Simulation summary

[HSE06] ordered Al0.5Ga0.5B2 (C2/m, monoclinic): near-Fermi-level density of states (DOS, window half-width ≈ 0.4 eV) = 0.115 states/eV per atom
[HSE06] SSeTe2Zn4 (Cm, monoclinic), uniaxial strain ∥ [001]: +1.6%: cell volume per atom = 25.3 Å³/atom
[PBEsol] corundum-type V2O3 (R-3c), +1% biaxial strain in the (11-20) plane (remark: doubtful): real refractive index (193 nm) = 2.392
[PET-OMAD-S (machine-learned potential)] AlIn6P7 (R3m, rhombohedral): cell volume per atom = 24.7 Å³/atom
[MACE-MPA-0 (machine-learned potential)] PbHg4SSe4 (R3m): ΔH_f = -0.13 eV/atom
[PBEsol] TaNbMo2 (Pmmm): cell volume per atom = 16.3 Å³/atom
[PBEsol] ordered Hg0.25Zn0.75S (P3m1, trigonal), ε_biax = +2% in the (0001) plane: hole conductivity effective mass (directional harmonic mean) = 0.368 mₑ, elastic strain energy = 6.335 meV/atom, mean biaxial stress (tension positive) = 2.415 GPa
[r2SCAN] I3PbTl (Cmcm, orthorhombic): cell volume per atom = 42.3 Å³/atom; vs experiment: volume = 40.81 Å³/atom (diffraction)